Computed values

When CaO3Ti (Pm-3m, #221) (fixed CaSnO3 cell) is calculated with revTPSS (remark: doubtful), the hole mass (harmonic mean over directions) is 1.261 m_e.

We ran MACE-MPA-0 (machine-learned potential) on CdMgO6Zn4 (Cm, #8) (+3.6% [001]/[010] shear strain) and found that its energy relative to the unstrained cell is 1.660 meV/atom and its shear stress is 1.138 GPa.

We ran GGA-PBE on Co4N (Pm-3m) and found that its lattice constant a is 3.732 Å, its density is 7.978 g/cm³, its mean distance to the nearest neighbour is 2.021 Å, its shortest distance from N to its first shell of neighbours is 1.866 Å and its longest distance from N to its first shell of neighbours is 1.866 Å. As measured, it has a = 3.738 Å.

We ran GGA-PBE on MnPd2Ge (Fm-3m) (on the lattice of MnCo2Ge) and found that its density of states within about 0.2 eV of the Fermi level is 0.487 states/eV per atom, its mean Fermi velocity is 5.272 10⁵ m/s, its spin polarisation near the Fermi level is -30.51 % and its largest spin moment on one atom is 3.747 μB.

When As2Ga4PSb (Cm, #8) is calculated with GGA-PBEsol (remark: doubtful), the shear modulus (Hill average) is 40.00 GPa, the Young's modulus (Hill average) is 99.58 GPa, the Poisson's ratio (Hill average) is 0.245, the Vickers hardness (empirical estimate) is 6.040 GPa, the longitudinal speed of sound in a polycrystal is 4.789 km/s and the transverse speed of sound in a polycrystal is 2.784 km/s.

When Na9Ga4 (Cmcm) (+3% biaxial strain in the (001) plane) is calculated with LDA (remark: doubtful), the density of states within about 0.4 eV of the Fermi level is 0.390 states/eV per atom.

When MgZn2O3 (Imm2) is calculated with vdW-DF2, the volume is 12.9 Å³ per atom.

When a freestanding sheet of CdCl4Sn is calculated with WC, the calculated smallest direct gap is 3.347 eV.

We ran PBE+D3(BJ) on MgO8Zn7 (Cm, #8) (+2% strain applied along the [100] axis) and found that its hole mass (harmonic mean over directions) is 0.585 m_e, its energy relative to the unstrained cell is 1.749 meV/atom and its uniaxial stress, positive in tension is 2.473 GPa.

When HfO4Zr (P-4m2, #115) (-1% equibiaxial strain in (001)) is calculated with RPBE, the energy relative to the unstrained cell is 4.031 meV/atom and the mean in-plane stress, positive in tension is -5.372 GPa.

When CdHgSe2 (P-4m2) (at 2 GPa) is calculated with r²SCAN+D3(BJ), the volume is 27.8 Å³ per atom.

We ran PBE+D3(BJ) on ZnGeN2 (P-6m2) (at 3 GPa) and found that its volume is 12.4 Å³ per atom. Measurements on ZnGeN2 (Pna21) at ambient pressure find a volume of 11.40 Å³/atom (diffraction).

We ran r²SCAN on HfO2 (P4_2/nmc, #137) (remark: doubtful: it includes the strain energy of another functional's geometry) and found that its formation energy is -3.75 eV per atom. In the lab, HfO2 (phase not stated) shows a formation enthalpy of -1113.5 kJ/mol (298 K).

When anatase TiO2 (I41/amd) (-3% biaxial strain in the (110) plane, other dimensions held) is calculated with RPBE, the energy relative to the unstrained cell is 25.45 meV/atom and the mean in-plane stress, positive in tension is -12.02 GPa.

When CoFe2Pt (Cmmm, #65) is calculated with EAM (force field), the bulk modulus is 171 GPa.

We ran GFN1-xTB (tight binding) on CGeSi14 (P-42m, #111) and found that its lowest optical phonon at the zone centre (negative if imaginary) is 93.67 cm⁻¹.

We ran MACE-MPA-0 (machine-learned potential) on CIn2S (P3m1, #156) ((0001) biaxial strain, ε∥ = +2%, ε⊥ = 0) and found that its lowest optical phonon at the zone centre (negative if imaginary) is 48.67 cm⁻¹.

When Nb2O9Sr3Ti (P-3m1, #164) (-0.75% strain applied along the [0001] axis) is calculated with GGA-PBEsol, the density of states within about 0.4 eV of the Fermi level is 0.216 states/eV per atom, the energy relative to the unstrained cell is 0.504 meV/atom and the uniaxial stress, positive in tension is -1.544 GPa.

When Na2NbO6Ta (R3, #146) (-0.5% strain applied along the [0001] axis) is calculated with GGA-PBE, the lattice constant a is 5.551 Å, the lattice constant c is 13.76 Å, the density is 5.644 g/cm³, the mean distance to the nearest neighbour is 2.028 Å, the shortest distance from O to its first shell of neighbours is 1.919 Å and the longest distance from O to its first shell of neighbours is 2.087 Å.

We ran GGA-PBEsol on Y3TaO7 (C2221) (-2% uniaxial strain along [010]) and found that its hole mass (harmonic mean over directions) is 1.918 m_e, its energy relative to the unstrained cell is 4.095 meV/atom and its uniaxial stress, positive in tension is -4.791 GPa.

When Nb3S4Se4V (P-3m1, #164) (+1% equibiaxial strain in (0001)) is calculated with PBE+D3(BJ), the volume is 19.3 Å³ per atom.

When Ba3O9Ti2Zr (Cmm2, #35) (pressure: 7.5 GPa) is calculated with GGA-PBEsol, the lattice constant a is 5.631 Å, the lattice constant b is 16.90 Å, the lattice constant c is 4.063 Å, the density is 6.382 g/cm³, the mean distance to the nearest neighbour is 2.094 Å and the shortest distance from Ba to its first shell of neighbours is 2.739 Å.

We ran GGA-PBEsol on AlAs3Ga2 (P3m1, #156) (-1.2% equibiaxial strain in (0001)) and found that its lattice constant a is 3.948 Å, its lattice constant c is 19.85 Å, its density is 4.848 g/cm³, its mean distance to the nearest neighbour is 2.433 Å, its shortest distance from As to its first shell of neighbours is 2.431 Å and its longest distance from As to its first shell of neighbours is 2.467 Å.

When AsIn2P (R3m, #160) is calculated with PET-OMAD-S (machine-learned potential), the volume is 26.8 Å³ per atom.